ordered SiS0.5Se1.5 in Cm by G0W0+BSE → lowest direct exciton binding energy 0.649 eV, RI at 589 nm (incl. excitons) 2.274
Ag1 S1 Se1 Y1 in R-3m by r2SCAN+D3(BJ)-ATM (remark: without LO-TO splitting) → highest-frequency Γ mode without LO–TO splitting 302 cm^-1
Nb7Pt in I4/mmm, on the lattice of V7Pt by HSE06 → min. optical phonon freq. at Γ (imag. as negative) 169.8 cm^-1
CdZn2S3 in P3m1, +0.8% biaxial strain in the (11-20) plane by PBE0@PBE → calculated band-gap energy 3.22 eV
Hg1 S6 Zn5 in P3m1 by PBE0 → calculated band-gap energy 2.69 eV
W3Mo in Cmmm, on the lattice of W3Cr by SevenNet-l3i5 (machine-learned potential) → min. optical phonon freq. at Γ (imag. as negative) 53.68 cm^-1
Ge4 Hf1 Ni2 V1 in P4mm by PBEsol+DMFT → largest lasting magnetic moment of any d shell in the paramagnetic regime 0.504 Bohr magnetons, maximum equal-time d-shell moment 1.980 Bohr magnetons, QP mass enhancement 1.365
BaZnCdO3 in Imm2 by LDA (remark: doubtful: it includes the strain energy of another functional's geometry) → BaZn2O3–BaCd2O3 mixing energy (Immm endmembers as reference) 24.29 meV atom⁻¹
ordered Zr0.5Hf0.5N in Pmmn, in the ZrTiN2 lattice by LDA (VWN) → calculated band-gap energy 0.00 eV
Au1 Pd1 Zr4 in Cmmm by EAM (force field) (remark: without LO-TO splitting) → highest-frequency Γ mode without LO–TO splitting 182 cm^-1
orthorhombic SiS2 by AFQMC → atomisation energy per atom 4.362 eV/atom [experiment: cohesive energy 4.21 eV per atom (heats of formation)]
RaAuSF in P4/nmm by HSE06 → E_f -1.92 eV/atom
Ag1 O1 Te1 Y1 in R-3m by r²SCAN → min. optical phonon freq. at Γ (imag. as negative) 72.19 cm^-1
HfZrSnSe6 in R3 by HSE06 → calculated direct gap E_g,dir 1.303 eV
Al1 Ga1 In2 Sb4 in I-4 by LDA → bulk modulus K 51 GPa
Ge1 Mg1 Te2 in R-3m by PBEsol → G_VRH 31.15 GPa, VRH-averaged elastic modulus E 78.15 GPa, elastic modulus C11 96.38 GPa, elastic modulus C12 27.06 GPa, elastic modulus C13 37.52 GPa
Pd1 Rh2 Sn1 in I4/mmm by r²SCAN → lattice constant a 4.108 Å, lattice parameter c 7.306 Å, crystal density 11.61 g/cm3, nearest-neighbor distance averaged over all atoms 2.749 Å
CsPbIrH6 in P3m1, on the lattice of RbPbIrH6 by PBEsol → ε_s 21.8
LaAuGe2 in R-3m by HSE06 → calculated band-gap energy 0.00 eV
ordered Si0.5Ge0.125Sn0.375 in Amm2 by r2SCAN+rVV10 → E_f 0.14 eV/atom
Al1 In6 P7 in I-4m2 by HSE06 → calculated direct gap E_g,dir 1.645 eV
K3 Na2 P2 Rb1 in P3m1, in the RbK3Na2As2 lattice by LC-ωPBE → calculated direct gap E_g,dir 5.024 eV
orthorhombic LaTaO4, biaxial ε_∥ = -2.4%, (010) plane by r²SCAN → min. optical phonon freq. at Γ (imag. as negative) 63.83 cm^-1, mean high-frequency relative permittivity 4.679, mean long-wavelength refractive index 2.163 [experiment: unstrained LaTaO4 (monoclinic P21/c): electronic permittivity 4.63 (ceramic, 300 K, infrared reflectivity fit)]
B3 C1 Sc2 in Imm2 by PET-OMAD-S (machine-learned potential) (remark: without LO-TO splitting) → highest-frequency Γ mode without LO–TO splitting 878 cm^-1
ordered Hf3Te0.5Se1.5 in Amm2, in the Ti6TeSe3 lattice by HSE06 → calculated band-gap energy 0.00 eV
As5 In6 N1 in P31m, biaxial ε_∥ = -0.5%, (10-10) plane by r²SCAN → lattice parameter c 6.812 Å, crystal density 5.808 g/cm3, nearest-neighbor distance averaged over all atoms 2.437 Å, minimum distance from As to its nearest neighbors 2.596 Å, longest center-to-vertex distance in the As coordination polyhedron 2.695 Å, strain along the (10-10) plane normal 0.438 %
Ge1 K1 Sb1 in P6_3mc by PET-OMAD-S (machine-learned potential) → E_f -0.27 eV/atom
Nb1 Pt1 Ta2 in P4/mmm by r2SCAN+SOC → average DOS within approximately ±0.2 eV of the Fermi level 0.833 states/eV per atom, average electron speed at the Fermi level 3.241 10⁵ m/s
Au2 Ba1 Ga2 in I4/mmm by r²SCAN → e-ph resistivity at 300 K (I ∥ ab) 26.89 μΩ cm, c-axis resistivity due to electron-phonon scattering at 300 K 63.75 μΩ cm, λ_e-ph 0.854, electron MFP at 300 K 4.195 nm
GaSe in C2/m by optB86b-vdW → calculated direct gap E_g,dir 1.269 eV [experiment: GaSe (phase not stated): smallest direct gap 2.11 eV (77 K, at zone centre, electroreflectance)]
Ag3 Na1 S4 Ti1 in P-43m by MACE-MPA-0 (machine-learned potential) → longitudinal wave speed c_L in a polycrystal 3.291 km/s, transverse sound velocity v_t of the polycrystalline aggregate 1.608 km/s, Debye temperature (elastic) 183.5 K
Al1 Cu1 Rh2 in Fm-3m by HISS → average DOS within approximately ±0.2 eV of the Fermi level 0.401 states/eV per atom, average electron speed at the Fermi level 8.385 10⁵ m/s